Al3Au (Fm-3m) was studied in PBE+D3(BJ), where its mean carrier speed at the Fermi energy equals 9.521 10⁵ m/s.
Within DFT-LDA, TaNbP2 (P3m1) is found to have a mean carrier speed at the Fermi energy of 2.267 10⁵ m/s.
Within DFT (PBEsol), TaNbRu2 (P4/mmm) (-1.5% biaxial strain in the (100) plane) (remark: doubtful) is found to have a mean carrier speed at the Fermi energy of 3.705 10⁵ m/s and an E_strained − E_unstrained of 9.833 meV/atom.
Within optB88-vdW, TaSbBr (P3m1) is found to have a mean carrier speed at the Fermi energy of 4.892 10⁵ m/s.
AlFeCo2 (Fm-3m) was studied in SCAN, where its mean carrier speed at the Fermi energy equals 7.676 10⁵ m/s and its maximum spin magnetic moment on a single atom equals 2.861 μ_B. Experiment gives CoFe0.5Al0.5 (Pm-3m) an ordered moment of 2.68 μB (film, 10 nm, for Fe, 300 K, XMCD sum rules).
MnVC2 (P-6m2) was studied in DFT-LDA (remark: doubtful), where its mean carrier speed at the Fermi energy equals 2.430 10⁵ m/s.
hcp Ir (+3% biaxial strain in the (11-20) plane, other dimensions held) was studied in DFT (PBE) (remark: doubtful), where its mean carrier speed at the Fermi energy equals 4.814 10⁵ m/s.
BaSi (Cmcm) (at 1 GPa) was studied in r2SCAN meta-GGA (remark: doubtful), where its mean carrier speed at the Fermi energy equals 3.276 10⁵ m/s.
Within DFT (PBEsol), ZrN (P63/mmc) (-3% uniaxial strain along [1-100], other dimensions held) (remark: doubtful) is found to have a mean carrier speed at the Fermi energy of 4.763 10⁵ m/s.
Within DFT (PBE), CeSb (Fm-3m) is found to have a mean carrier speed at the Fermi energy of 0.701 10⁵ m/s and a maximum spin magnetic moment on a single atom of 0.673 μ_B. As measured, it has an ordered moment of 2 μB (magnetically ordered phases, for Ce, quoted from earlier experiments).
Within WC, HoB2 (P6/mmm) (+2% biaxial strain in the (0001) plane, other dimensions held) is found to have a mean carrier speed at the Fermi energy of 0.486 10⁵ m/s and a maximum spin magnetic moment on a single atom of 3.774 μ_B.
Within LDA (VWN), IrLi (P-6m2) (+4.5% shear strain between [0001] and [11-20]) (remark: doubtful) is found to have a mean carrier speed at the Fermi energy of 5.080 10⁵ m/s.
Eu2SeTe (P4/mmm) was studied in PW91, where its mean carrier speed at the Fermi energy equals 1.491 10⁵ m/s and its maximum spin magnetic moment on a single atom equals 6.794 μ_B.
FeNi (Pm-3m) was studied in DFT (PBE) (remark: doubtful), where its mean carrier speed at the Fermi energy equals 2.477 10⁵ m/s.
hcp Ni (P63/mmc) was studied in DFT (PBE) (remark: doubtful), where its mean carrier speed at the Fermi energy equals 1.907 10⁵ m/s.
Within DFT (PBE), NiCu (Cmmm) (at 3 GPa) is found to have a mean carrier speed at the Fermi energy of 3.267 10⁵ m/s.
L10 AuCu (P4/mmm) (+0.5% biaxial strain in the (001) plane) was studied in PBE+SOC (remark: doubtful), where its mean carrier speed at the Fermi energy equals 9.133 10⁵ m/s.
Within MS2, ordered Hf0.5Ti0.5N (P-6m2) (remark: doubtful) is found to have a mean carrier speed at the Fermi energy of 4.304 10⁵ m/s.
Within revPBE, hcp Rh (P63/mmc) (-0.5% uniaxial strain along [0001]) (remark: doubtful) is found to have a mean carrier speed at the Fermi energy of 3.637 10⁵ m/s.
Within SCAN, CsCl-type RhMg (Pm-3m) (remark: doubtful) is found to have a mean carrier speed at the Fermi energy of 7.570 10⁵ m/s.
Within DFT-LDA, Co2FeSi (Fm-3m) is found to have a mean carrier speed at the Fermi energy of 2.116 10⁵ m/s and a maximum spin magnetic moment on a single atom of 2.478 μ_B. In the lab, Co2FeSi (Fm-3m) shows an ordered moment of 2.6 μB (L2_1 full Heusler, for Fe, 300 K, XMCD at L2).
Within DFT-LDA, Ta2ZnSn (Pmmm) (+1.6% biaxial strain in the (001) plane) (remark: doubtful) is found to have a mean carrier speed at the Fermi energy of 4.361 10⁵ m/s.